{"formula": "Ge5Sn", "sg": "No. 156", "xc": "DFT (PBEsol)", "volume [Å3/atom]": 24.8}
{"formula": "epsilon-Ag3Sn", "sg": "No. 59", "case": "(001) face, 10.5 Å film", "xc": "DFT (PBE)", "electronic DOS in a window of about ±0.2 eV centered on the Fermi energy [states/eV per atom]": 0.304}
{"formula": "EuGe2-type SrGe2", "case": "La_{Sr}, 1 in 9", "xc": "DFT (PBE)", "a-axis length [angstrom]": 4.199, "c-axis lattice parameter [angstrom]": 5.055, "average bond length at the dopant site (6 nearest neighbors) [angstrom]": 3.160, "lattice volume change on a per-atom basis [%]": -0.982}
{"formula": "SnGe3", "sg": "No. 12", "xc": "PBE+D3(BJ)", "remark": "doubtful: it includes the strain energy of another functional's geometry", "E_form [eV per atom]": 0.07}
{"formula": "Au", "case": "(111) face, 9.6 Å film", "xc": "WC", "remark": "doubtful: it includes the strain energy of another functional's geometry", "surface energy σ [J m⁻²]": 1.04, "measured": "Au (Fm-3m): mean surface energy 1.4 J/m² (solid-vapor)"}
{"formula": "Ga3AsSb2", "sg": "No. 156", "case": "(11-20) face, 4.3 Å film", "xc": "DFT (PBE)", "ionization potential [eV]": 4.95}
{"formula": "LiFeF4", "sg": "No. 65", "xc": "PET-OMat-S (machine-learned potential)", "remark": "not the ground state", "bulk modulus B [GPa]": 52}
{"formula": "D03 Cu3Al", "case": "(110) face, 8.3 Å film", "xc": "DFT-LDA", "electronic DOS in a window of about ±0.2 eV centered on the Fermi energy [states/eV per atom]": 0.341}
{"formula": "HfPtS2Se2", "sg": "No. 44", "case": "Ta_{Hf}, 1 in 4", "xc": "PET-OMAD-S (machine-learned potential)", "substitution energy [eV]": 1.22}
{"formula": "Al2NP", "sg": "R3m", "case": "(11-20) surface, 8.7 Å film", "xc": "HSE06 hybrid DFT", "ionization potential [eV]": 5.50}
{"formula": "GeSi3", "sg": "R3m", "case": "(11-20) surface, 3.9 Å film, hydrogen-capped", "xc": "PBE0@PBE", "conduction band minimum below the vacuum level [eV]": 2.28}
{"formula": "Zr8C7N", "sg": "No. 225", "xc": "DFT (PBE)", "density [g/cm^3]": 6.631, "avg. NN distance rNN [angstrom]": 2.347, "a-axis length [angstrom]": 9.395, "average distance between N and its 6 nearest neighbours [angstrom]": 2.352, "average distance between C and its 6 nearest neighbours [angstrom]": 2.348}
{"formula": "hcp Re", "sg": "No. 194", "xc": "DFT (PBEsol)", "remark": "doubtful", "Fermi-surface average of vF [10⁵ m/s]": 5.008}
{"formula": "W2S3Se", "sg": "No. 6", "case": "two-dimensional crystal, 2 layers", "xc": "r2SCAN+D3(BJ)", "cleaving energy [J m⁻²]": 0.48}
{"formula": "white tin (Sn)", "case": "(100) face, 11.6 Å film", "xc": "WC", "remark": "doubtful: it includes the strain energy of another functional's geometry", "surface energy σ [J m⁻²]": 0.50, "measured": "Sn (I41/amd): mean surface energy 0.685 J/m² (solid-vapour, at the melting point)"}
{"formula": "Hf3ZrS4Se4", "sg": "No. 156", "case": "two-dimensional crystal, 2 layers", "xc": "PBE0@PBE", "theoretical E_gap [eV]": 2.10}
{"formula": "In4GaSb5", "sg": "No. 160", "xc": "DFT (PBEsol)", "remark": "doubtful", "electronic DOS in a window of about ±0.4 eV centered on the Fermi energy [states/eV per atom]": 0.052}
{"formula": "WMoS2Se2", "sg": "P3m1", "case": "neutral W vacancy (next to 6 Se), 36-atom cell, from the pure elements", "xc": "PET-OMat-S (machine-learned potential)", "remark": "doubtful: it includes the strain energy of another functional's geometry", "formation enthalpy [eV]": 3.98}
{"formula": "FePt2Ni", "sg": "No. 123", "case": "neutral V_{Pt}, 32-atom cell", "xc": "DFT (PBEsol)", "electronic DOS in a window of about ±0.4 eV centered on the Fermi energy [states/eV per atom]": 0.912, "spin polarisation of the electronic states near the Fermi level [%]": -41.17, "total spin magnetic moment of the cell [μB]": 37.19, "highest spin magnetic moment among all atomic sites [μB]": 3.168}
{"formula": "Ga2TeSe", "sg": "R3m", "xc": "HSE06 hybrid DFT", "theoretical E_gap [eV]": 0.96, "measured": "GaTe0.5Se0.5 (alloy, monoclinic, C2/m): band gap 1.8 eV (nanostructure, photoluminescence)"}
{"formula": "NiRu3", "sg": "No. 221", "xc": "DFT (PBEsol)", "electronic DOS in a window of about ±0.4 eV centered on the Fermi energy [states/eV per atom]": 1.337, "polycrystalline shear modulus in the Voigt-Reuss-Hill approximation [GPa]": 166.5, "Hill Young's modulus EH [GPa]": 424.3, "maximum phonon frequency at Γ (simulation cell) [cm^-1]": 205.5, "directionally averaged bare plasma frequency [eV]": 7.646, "ρ × λ (directional average) [10⁻¹⁶ Ω m²]": 4.447}
{"formula": "Mo2S3Se", "sg": "No. 156", "case": "neutral V_{S} (site 3 of 3), 24-atom cell, from the pure elements", "xc": "MACE-MPA-0+D3(BJ) (machine-learned potential)", "formation enthalpy [eV]": 3.16}
{"formula": "hexagonal NbB2", "case": "Mo_{Nb}, 1 in 8", "xc": "r2SCAN meta-GGA", "a-axis length [angstrom]": 3.095, "c-axis lattice parameter [angstrom]": 3.314, "average bond length at the dopant site (12 nearest neighbors) [angstrom]": 2.431, "lattice volume change on a per-atom basis [%]": -0.742}
{"formula": "Li", "sg": "Im-3m", "case": "Hf substituting for Li, 1 in 54", "xc": "DFT (PBE)", "a-axis length [angstrom]": 3.420, "average bond length at the dopant site (8 nearest neighbors) [angstrom]": 3.031, "lattice volume change on a per-atom basis [%]": -1.053}
{"formula": "GaAl2P3", "sg": "No. 119", "case": "(100) face, 7.7 Å film", "xc": "HSE06@PBE", "conduction band minimum below the vacuum level [eV]": 4.04}
{"formula": "AlNbO4", "sg": "No. 30", "xc": "MACE-MPA-0+D3(BJ) (machine-learned potential)", "remark": "without LO-TO splitting", "ω_max(Γ) [cm^-1]": 849}
{"formula": "GeSb2Te4", "case": "two-dimensional crystal", "xc": "r2SCAN+rVV10", "remark": "doubtful", "conduction band minimum below the vacuum level [eV]": 4.10}
{"formula": "ScAl5N6", "sg": "Cm", "case": "neutral N vacancy (site 1 of 6), 36-atom cell, from the pure elements", "xc": "r2SCAN meta-GGA", "remark": "doubtful: it includes the strain energy of another functional's geometry", "formation enthalpy [eV]": 5.65}
{"formula": "LaCu2Si2", "sg": "No. 139", "xc": "DFT (PBE)", "electronic DOS in a window of about ±0.2 eV centered on the Fermi energy [states/eV per atom]": 0.283}
{"formula": "YGa2", "case": "(11-20)-oriented slab, about 13 Å thick, with Pb for the outermost Ga", "xc": "DFT (PBE)", "avg. NN distance rNN [angstrom]": 2.760, "vertical distance between the top and bottom atoms [angstrom]": 11.88, "distance from a substituted site to the nearest host atom in the film [angstrom]": 2.889}
{"formula": "CdIn2Se4", "sg": "No. 121", "case": "(101) face, 5.3 Å film", "xc": "optB86b-vdW", "remark": "doubtful: it includes the strain energy of another functional's geometry", "surface energy σ [J m⁻²]": 0.55}
{"formula": "PbSnSTe", "sg": "No. 160", "case": "(11-20) face, 6.5 Å film", "xc": "DFT (PBEsol)", "conduction band minimum below the vacuum level [eV]": 4.07}